Calculated properties

| formula | symmetry | method | remark | result | expt. |
|---|---|---|---|---|---|
| CdZnS2 | P-4m2 | hybrid DFT (HSE06) | - | calculated smallest valence-to-conduction band separation at the same k-point 2.54 eV | - |
| As<sub>2</sub>Ba<sub>4</sub>Pd | Cc | hybrid DFT (HSE06) | - | calculated smallest valence-to-conduction band separation at the same k-point 1.46 eV | - |
| BeGeN<sub>2</sub> | P-4m2 | hybrid DFT (HSE06) | - | calculated smallest valence-to-conduction band separation at the same k-point 4.36 eV; calculated E<sub>g</sub> (with SOC) 4.36 eV | BeGeN2 (Pmc21): band gap = 4.9 eV (powder, diffuse reflectance) |
| scandium niobate | Pnc2 | hybrid DFT (HSE06) | - | calculated smallest valence-to-conduction band separation at the same k-point 5.02 eV; density ρ 4.81 g cm⁻³; decomposition energy ΔE<sub>d</sub> (compound minus competing phases) 15 meV per atom | ScNbO4 (monoclinic wolframite-type, P2/c): band gap = 4.8 eV (powder, UV-vis diffuse reflectance) |
| yttrium oxyorthogermanate | C2/c | hybrid DFT (HSE06) | - | calculated smallest valence-to-conduction band separation at the same k-point 5.87 eV; density ρ 4.82 g cm⁻³; decomposition energy ΔE<sub>d</sub> (compound minus competing phases) -14 meV per atom | Y2GeO5 (phase not stated): density = 4.83 g/cm³ |
| RuONCl3 | Cmcm | hybrid DFT (HSE06) | - | calculated smallest valence-to-conduction band separation at the same k-point 3.28 eV | - |
| PdPt<sub>2</sub>S<sub>3</sub> | P4<sub>2</sub>/mmc | hybrid DFT (HSE06) | - | calculated smallest valence-to-conduction band separation at the same k-point 1.32 eV | - |
| Al<sub>2</sub>GeSe | Pmc2<sub>1</sub> | hybrid DFT (HSE06) | - | calculated smallest valence-to-conduction band separation at the same k-point 1.55 eV; calculated E<sub>g</sub> (with SOC) 1.37 eV | - |
| FeN<sub>2</sub>Pr | Cmcm | hybrid DFT (HSE06) | 4f levels left out | calculated smallest valence-to-conduction band separation at the same k-point 0.85 eV | - |
| F<sub>3</sub>LiOTi | P2<sub>1</sub> | r2SCANh | - | calculated smallest valence-to-conduction band separation at the same k-point 4.29 eV; density ρ 3.32 g cm⁻³; decomposition energy ΔE<sub>d</sub> (compound minus competing phases) 9 meV per atom | - |
| Ba3Al6Si2O16 | C2 | DFT-PBEsol | - | calculated smallest valence-to-conduction band separation at the same k-point 4.44 eV; calculated E<sub>g</sub> (with SOC) 4.28 eV | - |
| β-PtI2 | P21/c | hybrid DFT (HSE06) | - | calculated smallest valence-to-conduction band separation at the same k-point 2.19 eV | - |